## L12 Pd3Sn
DFT (PBE) results
length of lattice vector a: 4.038 Å
calculated density: 11.04 g/cm^3
average nearest-neighbor distance ⟨d_NN⟩: 2.855 Å
shortest interatomic distance d_min: 2.855 Å
expt.: a = 3.976 Å (L1_2)

## PtPdSi2 (Pmn21)
DFT (PBEsol) results
length of lattice vector a: 3.534 Å
unit-cell edge length b: 5.565 Å
c-axis lattice parameter: 5.989 Å
calculated density: 10.09 g/cm^3
average nearest-neighbor distance ⟨d_NN⟩: 2.426 Å
shortest interatomic distance d_min: 2.418 Å

## tetrasodium orthosilicate (P-1, #2), neutral Va_Na (site 1 of 4), 36-atom simulation cell
r2SCAN meta-GGA results
computed largest energy gap near the Fermi level: 3.970 eV
computed E_gap (HOMO-LUMO): 0.000 eV

## Cd2SbTaAs4 (Pmm2), Se substituting for As (next to 2 Cd and 2 Sb), 1 in 16
rev-vdW-DF2 results
remark: doubtful: it includes the strain energy of another functional's geometry
ΔE_sub: -0.5 eV

## In1 O6 Sc3 (R3, #146)
MACE-MPA-0 (machine-learned potential) results
formation energy from the elements: -3.2 eV atom⁻¹

## zinc-blende GaSb (F-43m), (110) surface, 8.8 Å film
SCAN results
computed E_gap: 0.6 eV
expt.: bulk GaSb (zinc blende, F-43m): band gap 0.81 eV (0 K, low-temperature photoluminescence)

## Ge1 Ni3 Pt1 Si1 (P3m1, #156)
PW91 results
remark: doubtful: it includes the strain energy of another functional's geometry
formation energy from the elements: -0.3 eV atom⁻¹

## SnGeO4 (I41md)
DFT (PBEsol) results
cell volume per atom: 11 Å3/atom

## In3GaSe3S, Pb substituting for In (next to 1 In and 3 Se) in a sheet, 16.7% Pb
DFT (PBE) results
distance between the outermost atomic planes: 5.504 Å
mean dopant-site bond length (CN = 4): 2.875 Å
relative variation of the area per atom: 2.599 %

## zinc-blende HgSe (F-43m), (110) surface, 19.9 Å film
DFT (PBEsol) results
work function: 5.3 eV

## (1 1 0) Ge2 Ni1 Ru1 surface (P4/mmm, #123), 4.3 Å thick film
revPBE results
density of states N(E) averaged over approximately E_F ± 0.2 eV: 0.627 states/eV per atom

## (0 0 1) Pt1 Ru2 surface (Immm, #71), 4.1 Å thick film
PET-MAD-S 1.6 (machine-learned potential) results
surface energy γ: 3.1 J m-2

## HZO (I41/a, #88)
r2SCAN meta-GGA results
electron band mass: 0.90 m0

## (0 1 0) Cu2 Pt1 surface (P21/m, #11), 5.4 Å thick film
r2SCAN meta-GGA results
average nearest-neighbor distance ⟨d_NN⟩: 2.501 Å
distance between the top and bottom atomic planes of the slab: 3.944 Å
shortest interatomic distance d_min: 2.481 Å

## (0 0 1) Si3 Sn1 surface (Cmcm, #63), film thickness: 4.0 Å, termination: H
r2SCAN meta-GGA results
EA: 2.9 eV

## As3 In6 P1 Sb2 (Cm, #8), Sn_In (site 2 of 6), substituted fraction x = 1/12
r2SCAN meta-GGA results
remark: doubtful
ΔE_sub: 0.3 eV